Computed values

Sc4IrNi2Zn (R-3m) | DFT-r2SCAN | DOS within ~0.2 eV of E_F 0.579 states/eV per atom
orthorhombic W2TiMoS8 (Pmm2, #25) | DFT (LDA) | DOS within ~0.4 eV of E_F 0.295 states/eV per atom
trigonal MoTiGaC (P-3m1, #164) | DFT-PBEsol | mean atomic volume 13 A^3/atom
CaPdO3 (P63mc) | MACE-MPA-0 (machine-learned potential) | mean atomic volume 14 A^3/atom
orthorhombic CaInCuS3 (Cmcm, #63) | MACE-MPA-0 (machine-learned potential) (remark: without LO-TO splitting) | top zone-centre optical mode 283 cm^-1
hexagonal VSn2 (P6_422, #181) | DFT-PBEsol | total magnetic moment per atom 0.1 μB per atom
tetragonal Ga2AlAs3 (I-4m2, #119) | MS2 | mean atomic volume 23 A^3/atom
Y2Cu2Ga (Cmmm) | DFT-r2SCAN | mean atomic volume 20 A^3/atom
tetragonal CoNi3Ge2 (P4mm, #99) | PET-OMat-S (machine-learned potential) | mean atomic volume 12 A^3/atom
trigonal InSeI (indium selenoiodide) (P3m1, #156), on the lattice of InSeBr | HSE06+D3 | calculated min. direct gap 2.622 eV | hole conductivity effective mass (directional harmonic mean) 0.630 mₑ
monoclinic Ti2NbSiGe5 (C2, #5), at 8 GPa | r²SCAN+rVV10 | DOS within ~0.2 eV of E_F 0.292 states/eV per atom
monoclinic TaPt2Se3Te3 (Cm, #8), at 2 GPa | r²SCAN+D3(BJ) | DOS within ~0.2 eV of E_F 0.466 states/eV per atom
18R-SnSe2 (R-3m) | r²SCAN+D3(BJ) | D_calc 5.832 g cm⁻³ | average nearest-neighbor distance ⟨d_NN⟩ 2.713 Å | lattice parameter along the a axis 3.826 Å | cell parameter along the c axis 55.92 Å | average distance from the Se site to its 3 nearest neighbors 2.713 Å; vs experimental value: SnSe2 (trigonal, P-3m1): density = 6.01 g/cm³
monoclinic Ge6Se5Te (C2/m, #12), +3% uniaxial strain along [100] | GW (G0W0 from r²SCAN) (remark: doubtful: the gap is so narrow that the bands may be crossed or inverted) | calculated VBM–CBM gap 0.1 eV
tetragonal AgCuAl2S4 (I-42m, #121) | DFT-PBEsol | mean atomic volume 19 A^3/atom
Mn6NiBi2 (P-62m) | rev-vdW-DF2 (remark: doubtful) | spin polarization near the Fermi level 29.06 %
monoclinic SnGeSi7C3 (Cm, #8), -3% biaxial strain in the (001) plane | PET-OMat-S (machine-learned potential) | strain-induced change in total energy 19.47 meV/atom | mean in-plane stress σ_∥ (positive = tensile) -6.553 GPa
orthorhombic Co6Zn3Al2Ga (Cmmm, #65) | DFT-HSE06 | mean atomic volume 11 A^3/atom
Sr2Ir (I4/mcm) | DFT-r2SCAN | D_calc 6.729 g cm⁻³ | average nearest-neighbor distance ⟨d_NN⟩ 3.157 Å | lattice parameter along the a axis 7.417 Å | cell parameter along the c axis 6.594 Å | d_min(Ir–any atom) 3.157 Å
hexagonal YSeF (yttrium fluoroselenide) (P6_3/mmc, #194) | r²SCANh | calculated min. direct gap 3.698 eV
tetragonal CoNi2Ga (P4/mmm, #123), -2% biaxial strain in the (001) plane | SevenNet-l3i5 (machine-learned potential) | softest optical mode frequency at q = 0 (negative if unstable) 143.1 cm^-1
Ga6AsSb5 (Pmm2) | PBEsol+D3(BJ) (remark: doubtful: it includes the strain energy of another functional's geometry) | ΔH_f -0.1 eV/atom
WS2 (P-6m2) | GFN1-xTB (tight binding) (remark: doubtful: it relaxed to a cell whose proportions differ from the given one's by over 8%) | mean atomic volume 17 A^3/atom; vs experimental value: WS2 (R3m): volume = 17.74 Å³/atom (diffraction)
Pd2NiIn (P4/mmm) | MACE-MPA-0 (machine-learned potential) | arithmetic mean of the Voigt and Reuss shear moduli 52.70 GPa | aggregate Young's modulus Y (VRH) 139.1 GPa | elastic stiffness constant C11 178.4 GPa | elastic stiffness constant C12 100.2 GPa | elastic stiffness constant C13 109.6 GPa | elastic stiffness constant C33 164.2 GPa
monoclinic Cd3Mg3S4Se2 (C2/m, #12) | MACE-MPA-0+D3(BJ) (machine-learned potential) | softest optical mode frequency at q = 0 (negative if unstable) 49.11 cm^-1
monoclinic MnHgI2 (C2/m, #12) | DFT-PBEsol | D_calc 6.389 g cm⁻³ | average nearest-neighbor distance ⟨d_NN⟩ 3.095 Å | lattice parameter along the a axis 19.11 Å | lattice parameter b 4.003 Å | cell parameter along the c axis 6.973 Å | interaxial angle β in the conventional cell 97.00 degrees
cubic Pt7Al (Fm-3m, #225) | SG4 | ΔH_f -0.3 eV/atom
FeZn13 (C2/m), -1.2% biaxial strain in the (001) plane | DFT-PBEsol | DOS within ~0.4 eV of E_F 0.288 states/eV per atom | mean in-plane stress σ_∥ (positive = tensile) -2.366 GPa
TiNbZn4 (F-43m) | DFT-PBEsol | softest optical mode frequency at q = 0 (negative if unstable) 91.57 cm^-1
C10H10O4S2 (P-1), at 8 GPa | r²SCAN+D3(BJ) | mean atomic volume 8 A^3/atom; vs experimental value: C10H10O4S2 (P-1) at ambient pressure: volume = 10.29 Å³/atom (296 K, diffraction)
Pt3SSe5 (P31m), +1% uniaxial strain along [11-20] | rev-vdW-DF2 | mean atomic volume 20 A^3/atom
C6H2Cl2O4 (P21/c), at 6 GPa | DFT (LDA) | calculated min. direct gap 0.660 eV